When Pb2TiZrO6 in P4/mmm is calculated with DFT (LDA) (remark: doubtful), the electron band mass is 0.71 m₀.
When orthorhombic Al4P2AsSb in Pmm2 (+1% [100] uniaxial strain) is calculated with PET-MAD-S 1.6 (machine-learned potential), the volume per atom is 23.3 Å³ per atom.
When CsCl-type ZnAg (-1.5% isotropic strain within the (001) plane) is calculated with DFT-r2SCAN, the density of states within about 0.2 eV of the Fermi energy is 0.236 states/eV per atom, the average Fermi velocity is 15.29 10⁵ m/s and the average in-plane stress (σxx + σyy)/2 (tensile > 0) is -0.223 GPa.
We ran SevenNet-0 (machine-learned potential) on orthorhombic NbTiO4 in Imm2 and found that its volume per atom is 18.6 Å³ per atom.
We ran DFT-PBEsol on monoclinic Ta5ZrC6 in C2/m (remark: doubtful: it includes the strain energy of another functional's geometry) and found that its heat of formation is -0.73 eV atom⁻¹.
When Fe0.3333Co0.3333Ni0.3333 (alloy, Fm-3m) is measured, the saturation moment per atom is 1.7 μB (5 K, SQUID magnetometry). We ran DFT-PBEsol on FeCoNi in P3m1 and found that its total magnetic moment per atom is 1.60 Bohr magnetons per atom.
When orthorhombic Ta7ZrSi8 in Amm2 is calculated with DFT-r2SCAN (remark: doubtful: it includes the strain energy of another functional's geometry), the heat of formation is -0.27 eV atom⁻¹.
We ran r2SCAN+rVV10 on MoReSTe3 in P3m1 and found that its lattice parameter a is 3.501 Å, its unit-cell parameter c is 13.47 Å, its density ρ is 8.097 g cm⁻³ and its mean nearest-neighbour distance is 2.610 Å.
When tetragonal GeZrSi2O8 in I-4 is calculated with MACE-MPA-0 (machine-learned potential), the lowest ω_opt(Γ) (< 0 if imaginary) is -51.64 cm⁻¹.
We ran DFT-PBEsol on In2Ga2PSbAs2 in C2 (at 2 GPa) and found that its volume per atom is 25.3 Å³ per atom.
When orthorhombic MoW2NbSe8 in Pmm2 (-0.75% isotropic strain within the (010) plane) is calculated with r2SCAN+D3(BJ), the total energy per atom referenced to zero strain is 1.702 meV/atom and the average in-plane stress (σxx + σyy)/2 (tensile > 0) is -1.758 GPa.
We ran DFT-PBE on TiSiC2 in P3m1 (remark: doubtful) and found that its mean high-frequency relative permittivity is 14.45 and its long-wavelength refractive index n∞ averaged over polarisation directions is 3.801.
We ran mBJ on tetragonal Hf2BiNaO6 in P4mm and found that its computed energy gap is 4.21 eV.
We ran DFT-PBEsol on rhombohedral Fe3PtSiS2 in R-3m and found that its volume per atom is 13.6 Å³ per atom.
When tetragonal V2NbTaO10 in P4 (+3.38% shear deformation between [100] and [001]) is calculated with DFT-PBEsol, the mean nearest-neighbour distance is 1.738 Å, the d_min(Ta–first shell) is 1.834 Å and the first-shell Ta bond distance (max.) is 2.169 Å.
When rhombohedral PbCdSe2 in R-3m is calculated with WC, the computed Eg (direct) is 0.656 eV.